Simulation summary

Task: estimate the HSE06+BSE result for LaAuO2 (Pnnm) (+1.5% equibiaxial strain in (010)).
Answer: refractive index at 589 nm with excitons 2.502

Q: What does HSE06+BSE give for MgZnS2 (Pmc21) (under uniaxial strain of -3.6% in the [010] direction)?
A: The refractive index at 589 nm with excitons is 2.403.

Q: What does HSE06+BSE give for NiAs-type MgTe (P63/mmc)?
A: The refractive index at 589 nm with excitons is 3.394.

Q: What does HSE06+BSE give for BaSrGa4O8 (P1) (cell parameters taken from BaSrAl4O8)?
A: The refractive index at 589 nm with excitons is 1.926.

Q: What does G0W0+BSE give for InAlO3 (R3c)?
A: The refractive index at 589 nm with excitons is 1.970.

Task: estimate the HSE06+BSE result for In2PbZnCl6 (R-3) (cell parameters taken from In2PbMnCl6).
Answer: refractive index at 589 nm with excitons 2.345

Q: What does HSE06+BSE give for YTaN2O (P21/c)?
A: The refractive index at 589 nm with excitons is 3.095.

Task: estimate the HSE06+BSE result for tetragonal lead(II) oxide.
Answer: refractive index at 589 nm with excitons 2.966
Experimentally, it has a refractive index of 2.61 (litharge).

Task: estimate the HSE06+BSE result for Y2ScAlO6 (C2/m).
Answer: refractive index at 589 nm with excitons 2.083

Q: What does HSE06+BSE give for Sb2O3 (P21/m) (at 4 GPa)?
A: The refractive index at 589 nm with excitons is 2.645.
In the lab, Sb2O3 (valentinite) at ambient pressure shows a refractive index of 2.35 (biaxial crystal).

Task: estimate the G0W0+BSE result for Mg2SnSiN4 (I-4).
Answer: refractive index at 589 nm with excitons 2.278

Q: What does HSE06+BSE give for NbSeSH (R3m) (under uniaxial strain of -4.5% in the [11-20] direction)?
A: The refractive index at 589 nm with excitons is 3.774.

Q: What does HSE06+BSE give for Cs3YF6 (Fm-3m)?
A: The refractive index at 589 nm with excitons is 1.563.

Task: estimate the G0W0+BSE result for Ga2O2ClBr (Pmm2).
Answer: refractive index at 589 nm with excitons 1.893

Q: What does HSE06+BSE give for ScGa2YN4 (Pmm2)?
A: The refractive index at 589 nm with excitons is 2.674.

Q: What does HSE06+BSE give for La2Zr2O7 (lanthanum zirconate) (C2/m) (+3% equibiaxial strain in (001))?
A: The refractive index at 589 nm with excitons is 1.991.

Q: What does HSE06+BSE give for rhombohedral lanthanum aluminate (R-3c)?
A: The refractive index at 589 nm with excitons is 2.071.
In the lab, it shows a refractive index of 2 (at 1240 nm, spectroscopic ellipsometry).

Task: estimate the HSE06+BSE result for cubic CaSiO3 perovskite (Pm-3m) (-4.5% uniaxial strain along [001], other dimensions held).
Answer: refractive index at 589 nm with excitons 1.937
In the lab, unstrained CaSiO3 (wollastonite, P-1) shows a refractive index of 1.626 (single crystal, at 589 nm, mean of principal indices).

Q: What does HSE06+BSE give for ScBiO3 (Cc)?
A: The refractive index at 589 nm with excitons is 2.553.

Task: estimate the HSE06+BSE result for Mg3ZnIn2P2N8 (P1).
Answer: refractive index at 589 nm with excitons 2.268

Task: estimate the G0W0+BSE result for CsRbLa2O4 (P-6m2).
Answer: refractive index at 589 nm with excitons 1.998

Task: estimate the HSE06+BSE result for LaZnNb2O7Cl (P4/mmm).
Answer: refractive index at 589 nm with excitons 2.199

Task: estimate the G0W0+BSE result for Hf3ZrO8 (Amm2) (+3% equibiaxial strain in (001)).
Answer: refractive index at 589 nm with excitons 2.225

Task: estimate the HSE06+BSE result for SbGaO3 (P4mm).
Answer: refractive index at 589 nm with excitons 2.634

Task: estimate the HSE06+BSE result for orthorhombic zinc silicon nitride ([001], [100] shear strain component = +4.5%).
Answer: refractive index at 589 nm with excitons 2.301
In the lab, ZnSiN2 (Pna21) shows a refractive index of 2.205 (film, at 676.4 nm, along c, TE max guided mode, assumed to be n_z).

Q: What does HSE06+BSE give for cubic Ba2BiTaO6 (Fm-3m) (under 5 GPa pressure)?
A: The refractive index at 589 nm with excitons is 2.382.

Task: estimate the HSE06+BSE result for Al3N2As (Cmc21) (+1.5% biaxial strain in the (001) plane).
Answer: refractive index at 589 nm with excitons 2.949

Q: What does HSE06+BSE give for Zn2Al2SiGeO8F2 (C2)?
A: The refractive index at 589 nm with excitons is 1.838.

Task: estimate the HSE06+BSE result for KNbO3 (Pm-3m) (at 4 GPa).
Answer: refractive index at 589 nm with excitons 2.587
As measured, KNbO3 (Amm2) at ambient pressure has a refractive index of 2.3.

Q: What does HSE06+BSE give for HgB2GeO6 (R-3) (-2.25% equibiaxial strain in (11-20))?
A: The refractive index at 589 nm with excitons is 1.982.

Task: estimate the HSE06+BSE result for ZnHfO3 (R-3).
Answer: refractive index at 589 nm with excitons 2.171

Q: What does HSE06+BSE give for Pb2YNbO6 (C2/m) (+2.4% equibiaxial strain in (001))?
A: The refractive index at 589 nm with excitons is 2.638.